We ran DFT-LDA on TiSnO4 (I41md) and found that its highest phonon frequency at q = 0 for the cell used in the calculation is 780.9 cm-1 and its enthalpy of mixing ΔH_mix from the P42/mnm end members TiO2 and SnO2 is 50.43 meV per atom.

When MgZn2SSe2 (Cmc21) is calculated with WC (remark: doubtful: it includes the strain energy of another functional's geometry), the E_form is -0.90 eV per atom.

We ran r²SCAN on InZn (Fd-3m) and found that its theoretical density is 7.106 g cm⁻³, its average nearest-neighbor distance ⟨dNN⟩ is 3.013 Å, its length of lattice vector a is 6.958 Å and its mean distance d_avg of the 8 nearest atoms from the Zn site is 3.013 Å.

When Ba2Li3Ge (R-3m) (fixed Ba2Mg3Ge cell) is calculated with HSE, the lowest zone-center optical phonon frequency (negative if imaginary) is -60.66 cm-1.

When Tl3VSe2S2 (Fmm2) is calculated with GGA-PBEsol (remark: doubtful), the average ε∞ is 9.472 and the mean long-wavelength refractive index is 3.078.

We ran HSE on GeTiO4 (Pmc21) (remark: doubtful: it relaxed to a cell whose proportions differ from the given one's by over 8%) and found that its theoretical Eg is 4.42 eV.

We ran r²SCAN on Rb2ZnGeTe4 (I-42m) and found that its average electron effective mass is 0.37 m0.

We ran PET-OMAD-S (machine-learned potential) on hexagonal diamond Si ((11-20) biaxial strain, ε = +2%) (remark: without LO-TO splitting) and found that its top zone-centre optical mode is 488 cm-1. Experiment gives unstrained Si (4-layer polytype, P63/mmc) a highest zone-centre phonon of 516 cm⁻¹ (powder, Raman at room temperature).